{"formula": "orthorhombic cesium strontium chloride", "sg": "Pnma", "xc": "r2SCAN+rVV10", "E_form [eV atom⁻¹]": -2.69}
{"formula": "CdMn2O4", "sg": "I41/amd", "case": "transition: Néel", "xc": "r2SCAN+U fit to orders", "Curie-Weiss temperature from energy mapping [K]": -149, "lab value": "CdMn2O4 (spinel, I41/amd): Curie-Weiss temperature -470 K"}
{"formula": "VLaNaO4", "sg": "I4mm", "xc": "a learned potential, on a structure that the potential relaxed and DFT didn't", "MLIP-relaxed volume (no DFT relaxation) [Å³ per atom]": 12.58, "ΔEf with both energy and relaxation from an ML potential instead of DFT [eV atom⁻¹]": -2.904, "machine-learned force field energy above the hull of competing phases (MLFF-optimised geometry, not optimised by DFT) [meV per atom]": 65}
{"formula": "MoNiLi2O4", "sg": "P2/c", "xc": "r2SCAN+U", "calculated VBM–CBM gap [eV]": 1.62}
{"formula": "Ga2Ni3LiO8", "sg": "R-3m", "xc": "DFT (r2SCAN)", "E_form [eV atom⁻¹]": -1.57}
{"formula": "FeCa4Se5", "sg": "R-3m", "xc": "DFT (r2SCAN)", "V/N [Å³ per atom]": 24.4}
{"formula": "Ta2CN", "sg": "P4/mmm", "xc": "DFT (r2SCAN)", "shear modulus G [GPa]": 189, "modulus of elasticity [GPa]": 481}
{"formula": "Hg9O6Br2", "sg": "P-1", "xc": "r2SCAN+D4", "ρ [g/cm³]": 10.02, "energy above the convex hull of competing phases [meV per atom]": 44}
{"formula": "AuTaO4", "sg": "C2/c", "xc": "DFT (r2SCAN)", "E_form [eV atom⁻¹]": -1.81}
{"formula": "Ga4Mn3Si3N10", "sg": "C2", "xc": "hybrid DFT (HSE06)", "Eg (HSE06) [eV]": 2.77}
{"formula": "ThBiO2F3", "sg": "P2_1/m", "xc": "DFT (r2SCAN)", "E_form [eV atom⁻¹]": -3.27}
{"formula": "Bi2OS2", "sg": "P4/nmm", "xc": "hybrid DFT (HSE06)", "calculated VBM–CBM gap [eV]": 1.31, "lab value": "band gap 0.99 eV (tetragonal layered, CeOBiS2 type, powder, diffuse reflectance)"}